First-principles data

Experimentally, Gd2MgGe2 (P4/mbm) has a volume of 22.77 Å³/atom (diffraction).
Task: estimate the r²SCAN result for Gd2MgGe2 in P4/mbm.
Answer: cell volume per atom 22.9 Å3/atom

Q: What does r²SCANh give for Mg2BN2Br in C2/c?
A: The cell volume per atom is 15.4 Å3/atom.

Task: estimate the r²SCAN result for RbNb2WRe3Te6 in Pm, no. 6.
Answer: cell volume per atom 30.4 Å3/atom

Task: estimate the r²SCAN+rVV10 result for ordered Rb0.25Li0.75Br in Pmn2_1, no. 31.
Answer: cell volume per atom 29.0 Å3/atom

Q: What does vdW-DF-cx give for Si(BO3)Cl in P-1, no. 2?
A: The cell volume per atom is 17.3 Å3/atom.

Q: What does r²SCAN+U give for Ni2Mn3F10 in C2/m?
A: The cell volume per atom is 12.4 Å3/atom.

Task: estimate the r²SCAN+rVV10 result for PaOF3 in C2.
Answer: cell volume per atom 13.2 Å3/atom

Task: estimate the r²SCAN result for Ba5(BO3)3Br in C222_1, no. 20.
Answer: cell volume per atom 17.5 Å3/atom

Q: What does r²SCAN+rVV10 give for CsLu3O5 in P-6m2?
A: The cell volume per atom is 15.7 Å3/atom.

Q: What does r²SCAN give for ScRh6GeP3 in P-6, no. 174?
A: The cell volume per atom is 14.4 Å3/atom.

Task: estimate the r²SCAN+U result for La2TeF4 in R-3m, no. 166.
Answer: cell volume per atom 18.1 Å3/atom

Task: estimate the r²SCAN result for Cs2KCd3P3 in P4/nmm.
Answer: cell volume per atom 28.9 Å3/atom

Task: estimate the GGA-PBE result for RuPS in P2_1/c, no. 14.
Answer: cell volume per atom 15.4 Å3/atom

Q: What does r²SCAN give for Hf3BN in R-3m, no. 166?
A: The cell volume per atom is 14.5 Å3/atom.

Task: estimate the r²SCAN result for ordered GeSe0.5S1.5 in C2, no. 5.
Answer: cell volume per atom 25.3 Å3/atom

As measured, AgAsSe2 (R-3m) has a volume of 22.54 Å³/atom (diffraction).
Q: What does r²SCAN give for AgAsSe2 in P21/c?
A: The cell volume per atom is 24.2 Å3/atom.